PBE gives the (11-20) surface of GaAl4P5 (R3m) (5.8 Å film) an average nearest-neighbour interatomic distance of 2.354 Å, a distance between the top and bottom atomic planes of the slab of 4.311 Å and a shortest interatomic distance of 2.331 Å.

HSE06@PBE gives the (010) surface of monoclinic HfO2 (P21/c) (10.3 Å film) a VBM depth below vacuum of 4.82 eV.

r2SCAN predicts that the (11-20) surface of CsLiS (P63/mmc) (8.5 Å film) has a surface energy γ of 0.33 J/m^2.

PBEsol predicts that a hexagonal C₂NbTa(11-20) slab (P-6m2, hexagonal) (3.7 Å film) has a surface energy γ of 2.38 J/m^2.

r2SCAN predicts that a tetragonal AlNaSi(100) slab (P4/nmm, tetragonal) (4.1 Å film) has a calculated electronic band gap of 0.60 eV. Experiment gives bulk AlNaSi (P4/nmm) a band gap of 0 eV (a metal, no gap).

PBE gives the (111) surface of antifluorite Be2B (Fm-3m) (15.8 Å film) an average nearest-neighbour interatomic distance of 1.955 Å, a distance between the top and bottom atomic planes of the slab of 13.98 Å and a shortest interatomic distance of 1.920 Å.

LDA predicts that a nanosheet of Bi₃Sb₃Se₄Te₅ (remark: doubtful) has an EA of 4.68 eV.

PBEsol gives a neutral H interstitial in D022 TiAl3 (I4/mmm) (36-atom cell) a density of states within about 0.4 eV of the Fermi energy of 0.398 states/eV per atom.

PBEsol predicts that a neutral vacancy on the Mg sublattice in alpha-H₂Mg (48-atom cell) has a net magnetic moment of the simulation cell (spin only) of 1.999 μ_B and a maximum spin magnetic moment on a single atom of 0.156 μ_B.

PET-MAD-S 1.6 (machine-learned potential) predicts that cubic Cd₄SeTe₃ (P-43m, cubic) has a modulus of rigidity (Hill average) of 13.55 GPa, a Hill-averaged Young's modulus of 36.50 GPa, a Γ-point frequency of the computational cell's topmost phonon branch of 156.7 1/cm, a CdTe–CdSe mixing energy (F-43m endmembers as reference) of 9.259 meV/atom, an isotropic Poisson ratio (VRH) of 0.346 and an aggregate compressional wave velocity VP of 3.202 km/s.

PBE+D4 predicts that a nanosheet of monoclinic AlCl₃ (C2/m, monoclinic) (1 layer) has a calculated electronic band gap of 5.47 eV.

HSE06+D3(BJ) gives N substituting for O in 2H-AgGaO₂ (25% N) a net magnetic moment of the simulation cell (spin only) of 1 μ_B and a maximum spin magnetic moment on a single atom of 0.633 μ_B.

HSE06@PBE gives a trigonal Br₃Cs₂Na(11-20) slab (P-3m1, trigonal) (4.7 Å film) an EA of 1.33 eV.

PBE gives Ge2Si (P3m1) a cell length a of 4.006 Å and a c lattice constant of 19.57 Å.

revPBE predicts that neutral antisite Sb on the Al sublattice (site 2 of 3) in triclinic Al₃As₅Ga₃Sb (P1, triclinic) (24-atom cell) has a net magnetic moment of the simulation cell (spin only) of 0.000 μ_B and a maximum spin magnetic moment on a single atom of 0.000 μ_B.

PBE predicts that the (10-10) surface of wurtzite GaP (P63mc) (6.7 Å film) has a calculated minimum vertical band gap of 1.631 eV. Experiment gives GaP (wurtzite, P63mc) a band gap of 2.13 eV (nanostructure, 4 K).

PET-OMat-S (machine-learned potential) predicts that Al5P2As3 (Imm2) has a cell volume per atom of 22.4 Å3/atom.

r2SCAN+rVV10 gives a nanosheet of α-AgF₂ (Pbca, orthorhombic) (2 layers) a density of states within about 0.2 eV of the Fermi energy of 0.609 states/eV per atom.

PBEsol gives cubic Br₆CdCs₂Hg (Fm-3m, cubic) a cell volume per atom of 33.6 Å3/atom.

MACE-MPA-0 (machine-learned potential) predicts that trigonal Cd₂Te₃Zn (P3m1, trigonal) has a formation energy from the elements of -0.48 eV per atom.

r2SCAN gives a neutral vacancy on the Ga sublattice (site 2 of 2) in monoclinic AlGa₂InO₆ (Cm, monoclinic) (30-atom cell, from the pure elements) (remark: doubtful: it includes the strain energy of another functional's geometry) a defect formation enthalpy ΔHf of 9.42 eV.

RPBE gives neutral antisite Sb on the Co sublattice in cubic CoSSb (P2₁3, cubic) (24-atom cell, from the pure elements) (remark: doubtful: it includes the strain energy of another functional's geometry) a defect formation enthalpy ΔHf of 4.71 eV.

PBE gives a hexagonal La₂O₃(0001) slab (P-3m1, trigonal) (18.6 Å film) a surface energy γ of 0.63 J/m^2.

PET-OMat-S (machine-learned potential) predicts that Ti2GaAl (P4/mmm) has a formation energy from the elements of -0.44 eV per atom.

MACE-MPA-0 (machine-learned potential) gives In2AlGaO6 (R3) a C44 of 72.92 GPa, an isotropic Poisson ratio (VRH) of 0.291, an aggregate compressional wave velocity VP of 6.583 km/s, a shear sound speed (polycrystalline) of 3.571 km/s and a Debye temperature (elastic) of 533.5 K.

PBE gives MgTiO3 (C2/m) (remark: doubtful) an electron band mass of 1.61 m_e.

PBE gives a tetragonal B₂Fe₂Y(100) slab (I4/mmm, tetragonal) (7.2 Å film) a surface energy γ of 2.39 J/m^2.

PBEsol gives a neutral O interstitial in SiO2 (P-1) (36-atom cell, O-rich) a defect formation enthalpy ΔHf of 1.96 eV.

PBE predicts that Sb substituting for Ge (next to 1 Ge and 3 Sn) in trigonal Ge₃Si₂Sn (P3m1, trigonal) (1 in 12) has a cell length a of 4.127 Å, a c lattice constant of 10.21 Å, an average distance from the dopant site to its 4 nearest neighbors of 2.755 Å and an atomic volume change ΔΩ/Ω0 of 2.172 %.

PET-OMat-S (machine-learned potential) predicts that an orthorhombic NbO₄Ti(100) slab (Cmmm, orthorhombic) (13.4 Å film) has a surface energy γ of 0.50 J/m^2.

HSE06@PBE gives wurtzite AlSb a calculated electronic band gap of 1.58 eV. In experiments on AlSb (F-43m), the band gap is 1.6 eV.

PBEsol gives a nanosheet of P₂Te₄Ti₃Zr a formation energy from the elements of -0.98 eV per atom.